Calculated properties

ZrPt$_{2}$Se$_{5}$Te [Cm] | optB88-vdW | hole mass (harmonic mean over directions): 0.762 m_e
CuBC$_{4}$N$_{4}$ [P$\bar{4}$3m], substitutional vanadium on the Cu site, 1 out of 4 | r²SCAN (remark: doubtful: the run may have ended in a false, metastable or unconverged electronic or spin state) | computed widest gap near the Fermi level: 1.167 eV | computed gap between filled and empty levels: 0.000 eV
WAlO$_{4}$ [Pmmm] | LAK | density of states within about 0.4 eV of the Fermi level: 0.184 states/eV per atom
Fe [Fm$\bar{3}$m], (111) surface plane, 7.9 Å thin film | r²SCAN (remark: doubtful) | work function: 4.78 eV; vs experiment: Fe (Im-3m): work function = 4.81 eV ((111) face)